Simulation summary

* Al2 In1 N4 Sc1 in R-3m: HSE06 calculated widest gap near the Fermi level 2.556 eV, calculated gap between filled and empty levels 2.556 eV
* Re1 S1 Se1 in I-4m2, As dopant on a S site (As_S), 1 in every 8 substituted: r²SCAN calculated widest gap near the Fermi level 0.514 eV, calculated gap between filled and empty levels 0.000 eV; vs expt.: undoped Re1 S1 Se1 (alloy, P-1): optical gap = 1.39 eV (exciton peak in optical absorption)
* Cd1 In4 Mg1 O8 in C2/m, neutral vacant O site (Va_O) (next to 1 Cd, 2 In and 1 Mg), 28-atom supercell: RS-DDH calculated widest gap near the Fermi level 1.834 eV, calculated gap between filled and empty levels 1.834 eV
* Ba2BiTaO6 in C2/m, Al substituting for Bi, 1 in 4: PBEsol calculated widest gap near the Fermi level 2.754 eV, calculated gap between filled and empty levels 2.754 eV; vs expt.: Ba2BiTaO6 (R-3): band gap = 3.2 eV (film, 40 nm, optical absorption)
* 3R-LaCuO2, vanadium dopant on a Cu site, 1 in every 8 substituted: PBEsol0 calculated widest gap near the Fermi level 1.820 eV, calculated gap between filled and empty levels 1.820 eV, net spin moment of the cell 2 μB
* spinel ZnGa2O4 in Fd-3m, Re dopant on a Zn site (Re_Zn), 1 in every 4 substituted: HSE06 calculated widest gap near the Fermi level 3.224 eV, calculated gap between filled and empty levels 0.000 eV
* Cs1 K1 Mg1 Pb1 in Pm: HSE06 calculated widest gap near the Fermi level 0.236 eV, calculated gap between filled and empty levels 0.236 eV
* Bi1 F1 S1 in Pnma, Sn dopant on a Bi site (Sn_Bi), 1 in every 8 substituted: HISS calculated widest gap near the Fermi level 1.048 eV, calculated gap between filled and empty levels 0.870 eV, net spin moment of the cell 1 μB, largest spin moment on one atom 0.215 μB
* I3 Zr1 in P-31m: HSE06+D3(BJ) calculated widest gap near the Fermi level 0.476 eV, calculated gap between filled and empty levels 0.000 eV
* Ag2 K2 S4 Ti1 in C222, Ga dopant on a Ti site (Ga_Ti), 1 in every 4 substituted: PBEsol calculated widest gap near the Fermi level 1.699 eV, calculated gap between filled and empty levels 0.000 eV
* Ag2 O3 in Fdd2, Pd dopant on an Ag site (Pd_Ag), 1 in every 12 substituted: B3LYP calculated widest gap near the Fermi level 1.769 eV, calculated gap between filled and empty levels 1.769 eV, net spin moment of the cell 1 μB, largest spin moment on one atom 0.634 μB
* AgHg2BS4 in Pmn21: HSE06 calculated widest gap near the Fermi level 1.646 eV, calculated gap between filled and empty levels 1.646 eV
* Cd3 S4 Te2 Zn3 in Cm, neutral Cd-on-Te antisite defect (Cd_Te) (next to 1 Cd and 3 Zn), 36-atom supercell: r²SCAN+D4+SOC calculated widest gap near the Fermi level 0.921 eV, calculated gap between filled and empty levels 0.921 eV
* As1 In7 P6 in R3m: HSE06 calculated widest gap near the Fermi level 1.146 eV, calculated gap between filled and empty levels 1.146 eV
* GeSe2 in Fdd2: HSE06 calculated widest gap near the Fermi level 2.563 eV, calculated gap between filled and empty levels 2.563 eV; vs expt.: GeSe2 (amorphous): optical gap = 2.25 eV
* wurtzite ZnSe in P63mc, Mn dopant on a Zn site (Mn_Zn), 1 in every 18 substituted: RS-DDH calculated widest gap near the Fermi level 2.421 eV, calculated gap between filled and empty levels 2.421 eV, net spin moment of the cell 5 μB, largest spin moment on one atom 4.472 μB; vs expt.: undoped ZnSe (wurtzite, P63mc): band gap = 2.8 eV (300 K, direct)
* stannite-type Cu2ZnSnSe4: HISS (remark: doubtful) calculated widest gap near the Fermi level 1.019 eV; vs expt.: Cu2ZnSnSe4 (kesterite, I-4): band gap = 1.0 eV (approximate value)
* S1 Sb6 Se3 Te5 in P1, neutral Te interstitial (Te_i), 30-atom supercell: HSEsol calculated widest gap near the Fermi level 0.612 eV, calculated gap between filled and empty levels 0.612 eV
* Cd1 S1 Se4 Zn4 in I-4m2, neutral S interstitial (S_i), 30-atom supercell: DD-r²SCANH calculated widest gap near the Fermi level 2.437 eV, calculated gap between filled and empty levels 2.437 eV
* Ge1 Sb2 Te4 in R3m: HSE06 (remark: doubtful) calculated widest gap near the Fermi level 0.583 eV, calculated gap between filled and empty levels 0.583 eV
* B-Nb2O5 in C2/c, vanadium dopant on a Nb site, with 8.33% vanadium: PBEsol calculated widest gap near the Fermi level 2.229 eV, calculated gap between filled and empty levels 2.229 eV; vs expt.: undoped Nb2O5 (amorphous): band gap = 3.4 eV
* Ag2 Si1 Te3 in Cm, Au dopant on an Ag site (Au_Ag), 1 in every 12 substituted: HISS calculated widest gap near the Fermi level 1.597 eV, calculated gap between filled and empty levels 1.597 eV
* Cu2 S4 Sn1 Zn1 in I-42m, Zr dopant on a Sn site (Zr_Sn), 1 in every 4 substituted: HSE06 calculated widest gap near the Fermi level 1.507 eV, calculated gap between filled and empty levels 1.507 eV
* Cr1 F6 Mo1 in R-3, neutral vacant Mo site (Va_Mo), 32-atom supercell: r²SCANh calculated widest gap near the Fermi level 1.147 eV, calculated gap between filled and empty levels 0.657 eV, net spin moment of the cell 18 μB, largest spin moment on one atom 2.915 μB